crystal & space group & case & functional & remark & computed Eg (G0W0) [eV] & measured \\
\hline
Ga4SiC4 & P63mc, No. 186 & - & G0W0@r²SCAN & - & 1.64 & - \\
Ho4O4S3 & Amm2, No. 38 & - & G0W0@r²SCAN & 4f levels left out & 3.64 & - \\
Ba3B6O11F2 & P21, No. 4 & - & G0W0@r²SCAN & - & 8.53 & - \\
AsS2 & C2 & - & G0W0@r²SCAN & - & 2.36 & - \\
Sc3AlO6 & Ia-3, No. 206 & - & G0W0@r²SCAN & - & 5.62 & - \\
double perovskite strontium yttrium tantalate & - & - & G0W0@r²SCAN & - & 6.17 & optical gap = 4.7 eV (at room temperature, from the onset of optical absorption) \\
KDyTe2 & R-3m, No. 166 & - & G0W0@r²SCAN & 4f levels left out & 2.71 & - \\
BeTe (beryllium telluride) & F-43m, No. 216 & atoms: as cut & G0W0@r²SCAN & - & 3.24 & band gap = 2.8 eV (indirect) \\
Sr2TaO3N & Immm, No. 71 & - & G0W0@r²SCAN & - & 2.16 & - \\
Ba2HfO4 & I4/mmm, No. 139 & - & G0W0@r²SCAN & - & 5.33 & - \\
BiScO4 & P2/c, No. 13 & - & G0W0@r²SCAN & - & 2.70 & - \\
Al4SnO7 & C2/c, No. 15 & - & G0W0@r²SCAN & - & 5.24 & - \\
Na2ZnSiO4 (sodium zinc orthosilicate) & Pc, No. 7 & - & G0W0@r²SCAN & - & 6.51 & - \\
Zr3SnO8 & P1 & - & G0W0@r²SCAN & - & 5.50 & - \\
CdBe2Te3 & Fdd2, No. 43 & - & G0W0@r²SCAN & - & 3.10 & - \\
Sc4C3 & I-43d & atoms: as cut & G0W0@r²SCAN & - & 0.99 & - \\
Sr3CdO4 & Cmmm & - & G0W0@r²SCAN & - & 4.05 & - \\
BaTe3 (barium tritelluride) & P-421m, No. 113 & - & G0W0@r²SCAN & - & 1.66 & - \\
MgHgS2 & I-42d & - & G0W0@r²SCAN & - & 2.72 & - \\
GaAlN2 & P3m1 & - & G0W0@r²SCAN & - & 4.74 & - \\
α-strontium metasilicate & C2/c, No. 15 & against: Si & G0W0@r²SCAN & - & 7.85 & - \\
ferroelectric LiNbO3 & R3c & atoms: as cut & G0W0@r²SCAN & - & 5.38 & optical gap = 3.78 eV (ferroelectric, direct, optical absorption) \\
orthorhombic perovskite calcium zirconium oxide & - & - & G0W0@r²SCAN & - & 6.31 & - \\
Ca5ZnO6 & C2/m, No. 12 & - & G0W0@r²SCAN & - & 5.81 & - \\